Calculated properties

PET-OMAD-S (machine-learned potential) gives CSi9 in Imm2 a shear modulus (VRH average) of 59.67 GPa, a VRH Young's modulus of 149.1 GPa, a Voigt-Reuss-Hill Poisson ratio ν_VRH of 0.250, an empirically estimated Vickers hardness of 9.010 GPa, a longitudinal acoustic velocity (polycrystalline average) of 8.472 km s⁻¹ and a polycrystalline transverse sound velocity of 4.893 km s⁻¹.
PET-OMAD-S (machine-learned potential) gives Bi8Se3S in P3m1 a shear modulus (VRH average) of 14.02 GPa, a VRH Young's modulus of 38.18 GPa, a c11 of 65.88 GPa, a c12 of 33.74 GPa, a c13 of 38.05 GPa and a c33 of 61.42 GPa.
MACE-MPA-0 (machine-learned potential) predicts that ordered ZnS0.4Se0.2Te0.4 in R3m has a shear modulus (VRH average) of 21.85 GPa, a VRH Young's modulus of 57.01 GPa, a c11 of 80.11 GPa, a c12 of 32.78 GPa, a c13 of 27.43 GPa and a c33 of 103.1 GPa.
r²SCAN gives In3P2As in Imm2 a shear modulus (VRH average) of 32.46 GPa, a VRH Young's modulus of 83.41 GPa, a Voigt-Reuss-Hill Poisson ratio ν_VRH of 0.285, an empirically estimated Vickers hardness of 4.901 GPa and a longitudinal acoustic velocity (polycrystalline average) of 4.645 km s⁻¹.
Experimentally, Ag (Fm-3m) has a shear modulus of 28 GPa (single crystal), a Young's modulus of 78 GPa, a C11 of 124 GPa (fcc, 298 K), a C12 of 93.4 GPa (fcc, 298 K), a C44 of 46 GPa (fcc, single crystal) and a Poisson's ratio of 0.37 (fcc, annealed). GFN1-xTB (tight binding) predicts that elemental silver (Ag) in Fm-3m has a shear modulus (VRH average) of 23.98 GPa, a VRH Young's modulus of 67.19 GPa, a c11 of 133.5 GPa, a c12 of 102.9 GPa, a c44 of 32.41 GPa and a Voigt-Reuss-Hill Poisson ratio ν_VRH of 0.401.
PET-MAD-S 1.6 (machine-learned potential) gives Hg2PbP2 in P-4m2 a shear modulus (VRH average) of 16.25 GPa, a VRH Young's modulus of 44.99 GPa, a c11 of 94.94 GPa, a c12 of 48.42 GPa, a c13 of 49.17 GPa and a c33 of 99.46 GPa.
As measured, AuCu (fcc, Fm-3m) has a Young's modulus of 102.97 GPa (polycrystal). EAM (force field) predicts that AuCu I has a shear modulus (VRH average) of 33.52 GPa, a VRH Young's modulus of 92.22 GPa, a c11 of 193.2 GPa, a c12 of 93.80 GPa, a c13 of 116.1 GPa and a c33 of 118.5 GPa.
PET-OMAD-S (machine-learned potential) predicts that WTi3Si4 in Pmm2 has a shear modulus (VRH average) of 73.89 GPa and a VRH Young's modulus of 191.8 GPa.
PET-OMAD-S (machine-learned potential) gives ordered GaP0.75As0.25 in I-42m a shear modulus (VRH average) of 42.91 GPa, a VRH Young's modulus of 107.8 GPa, a c11 of 112.0 GPa, a c12 of 54.23 GPa, a c13 of 54.73 GPa and a c33 of 111.5 GPa.
SevenNet-0 (machine-learned potential) gives LaLuSc2O6 in P-3m1 a shear modulus (VRH average) of 59.07 GPa, a VRH Young's modulus of 156.7 GPa, a c11 of 227.0 GPa, a c12 of 124.3 GPa, a c13 of 112.1 GPa and a c33 of 208.3 GPa.
GGA-PBE gives L12 LaPd3 a shear modulus (VRH average) of 45.77 GPa, a VRH Young's modulus of 120.3 GPa, a c11 of 161.4 GPa, a c12 of 80.86 GPa, a c44 of 49.83 GPa and a Voigt-Reuss-Hill Poisson ratio ν_VRH of 0.314.
In experiments on SiC (P63mc), the shear modulus is 183 GPa (α (mainly 6H), ceramic, pressureless sintered with B, residual graphite, density 3.163 g/cm3, ultrasonic wave speeds), the Young's modulus is 450 GPa (α (6H)), the C11 is 500 GPa (6H, 300 K, ultrasonic resonance), the C12 is 111 GPa (6-layer polytype, single crystal, 300 K), the C13 is 52 GPa (6H) and the C33 is 565 GPa (6H, single crystal). PET-OMAD-S (machine-learned potential) gives 6H-carborundum (initial space group P63mc) a shear modulus (VRH average) of 175.8 GPa, a VRH Young's modulus of 413.6 GPa, a c11 of 468.9 GPa, a c12 of 113.5 GPa, a c13 of 56.69 GPa and a c33 of 524.1 GPa.